## AuTa$_{14}$C$_{7}$S$_{14}$ [R-3, rhombohedral]
DFT (r2SCAN) results
enthalpy of formation: -1.01 eV atom⁻¹

## Sc$_{5}$As$_{2}$Se [P4/nmm, tetragonal]
DFT (r2SCAN) results
bulk modulus B$_{0}$: 87 GPa

## ZrNiB2 [Cmcm], (111) surface, no spin
DFT (r2SCAN) results
work function φ: 3.97 eV

## PtIn(210) surface [P2$_{1}$3, cubic]
DFT (r2SCAN) results
work function φ: 4.47 eV

## BaSrPt [R-3m, rhombohedral]
vdW-DF-cx results
enthalpy of formation: -0.61 eV atom⁻¹

## InSn2Te2Br [P21/m], (10-1) surface
r2SCAN+rVV10 results
surface energy γ: 0.32 J/m2

## Ti$_{3}$C [P-6m2, hexagonal]
DFT-PBEsol results
average volume per atom: 13.9 Å³ per atom

## Li$_{2}$Ti$_{3}$Si$_{3}$C [P6$_{3}$/mcm, hexagonal], face: (0 0 1)
DFT (r2SCAN) results
contribution of {0001} to the surface area of the equilibrium crystal shape (ECS): 5 %

## GdHg$_{11}$PSe$_{4}$S$_{7}$(110) surface [Pc, monoclinic]
r2SCAN+rVV10 results
remark: perhaps lowered by a distortion
surface energy γ: 0.44 J/m2

## alpha-Sm$_{2}$Mo$_{3}$O$_{12}$
hybrid DFT (HSE06) results
remark: 4f levels left out
calculated direct gap E$_{g}$^dir: 5.04 eV

## 2H-AlN
r2SCAN+rVV10 results
average volume per atom: 10.4 Å³ per atom
measured: volume = 10.43 Å³/atom (diffraction)

## MnW$_{4}$(NO)(N$_{3}$)$_{23}$ [P1, triclinic]
r2SCAN+rVV10 results
shear modulus G: 7 GPa
elastic modulus (E): 18 GPa